formula & symmetry & system & functional & remark & result & expt. \\
\hline
Ti$_{3}$CBi & No. 63 & (0 1 0) facet & r²SCAN+rVV10 & - & surface energy 1.32 J/m2 & - \\
ordered GaSb$_{0.25}$P$_{0.75}$ & No. 121 & - & r²SCAN+rVV10 & - & magnetization M 0.00 μB per atom & - \\
La$_{16}$Si$_{23}$CO$_{72}$ & No. 8 & - & r²SCAN & - & magnetization M 0.00 μB per atom & - \\
U3Ni3Bi4 & I-43d & - & r²SCAN & - & computed E$_{g}$^dir 0.26 eV & band gap 0.1 eV (Arrhenius fit of resistivity) \\
TiNb$_{4}$C$_{4}$ & No. 87 & (0 0 1) facet & the study of adsorption in HSE06+D4 (starting from r²SCAN's structures) & - & adsorption energy of hydrogen from HSE06 with the D4 dispersion correction -0.98 eV & - \\
Ca$_{7}$Mg$_{24}$NiO$_{32}$ & No. 69 & - & r²SCAN0 & - & V/N 10.1 Å³/atom & - \\
Mg2Si & Fm-3m & interstitial N & the study of a defect (r²SCAN, against HSE06's band edges) & - & E$_{f}$(defect) at E$_{F}$ = (E$_{V}$ + E$_{C}$)/2 for the most favorable chemical potentials 2.24 eV; interstitial E$_{f}$ at E$_{F}$ = E$_{g}$/2 (elemental chemical potential) -0.19 eV & - \\
GeTa$_{2}$O$_{6}$ & No. 15 & - & HSE06 & - & magnetization M 0.00 μB per atom & - \\
Ni$_{9}$O$_{10}$ & No. 2 & - & r²SCAN+U & the magnetic order is undecided & magnetization M 0.00 μB per atom & - \\
BiGaO4 & Cmmm & - & HSE06 with spin-orbit coupling & - & ΔE$_{g}$ (smallest vertical gap minus band gap, HSE06 with SOC) 0.00 eV; E$_{g}$(HSE06) − E$_{g}$(HSE06+SOC) -0.05 eV & - \\
Ca$_{3}$Al$_{3}$N$_{5}$ & No. 2 & (0 1 0) facet & band alignment in G0W0 (on r²SCAN's bands) & - & G0W0 ionization potential 5.26 eV; G0W0 electron affinity 0.91 eV & - \\
Pb$_{2}$(PO$_{4}$)I & No. 14 & - & r²SCAN & - & magnetization M 0.00 μB per atom & - \\
CaHf$_{2}$N$_{3}$ & No. 62 & (0 1 0) facet & r²SCAN & - & electron work function 1.84 eV & - \\
strontium bismuth niobium oxide & No. 36 & - & r²SCAN & - & V/N 13.9 Å³/atom & volume 13.53 Å³/atom (diffraction) \\
Ta$_{3}$AlC & No. 63 & He interstitial defect (He$_\text{i}$) & r²SCAN & - & E$_{b}$ of one added He atom -4.29 eV; volume occupied by a single inserted He atom 5.0 Å^3; net cell magnetic moment change ΔM for one added He atom 0.00 μB & - \\
ζ-Cu$_{10}$Sn$_{3}$ & No. 176 & - & r²SCAN & - & compression modulus 128 GPa & - \\
strontium metaphosphate & No. 14 & (0 1 1) facet & r²SCAN & - & surface energy 0.74 J/m2 & - \\
Ga$_{3}$V(NO$_{2}$)$_{4}$(NO$_{3}$)$_{16}$ & No. 5 & (1 1 $\bar{1}$) facet & r²SCAN+rVV10 & perhaps lowered by a distortion & surface energy 0.19 J/m2 & - \\
Mo3Al8 & C2/m & - & r²SCAN & - & shear modulus μ 116 GPa; elastic modulus 277 GPa & - \\
Ca$_{3}$Ga$_{3}$N$_{5}$ & No. 2 & - & r²SCAN+rVV10 & - & V/N 13.7 Å³/atom & - \\
CuAlOSe & No. 129 & - & r²SCAN & - & compression modulus 114 GPa & - \\
InSbSe$_{2}$ & No. 166 & - & r²SCAN+rVV10 & - & magnetization M 0.00 μB per atom & - \\
spinel MnRh$_{2}$O$_{4}$ & - & (1 1 1) facet & r²SCAN+U & - & surface energy 1.63 J/m2 & - \\
Zr$_{6}$RuO & No. 2 & (1 2 1) facet & r²SCAN & - & electron work function 3.86 eV & - \\